According to PBE+rVV10L+U, orthorhombic CrSBr in Pmmn, No. 59 has a magnetic moment per atom of 1.00 μB/atom. Experimentally, CrSBr (Pmmn) has a saturation moment per atom of 0.9167 μB (orthorhombic layered van der Waals, single crystal, in a saturating field, magnetization).
According to RPBE, the hexagonal CuCo (10-10) surface in P6₃/mmc, No. 194 (thickness t = 6.4 Å) has a magnetic moment per atom of 0.82 μB/atom.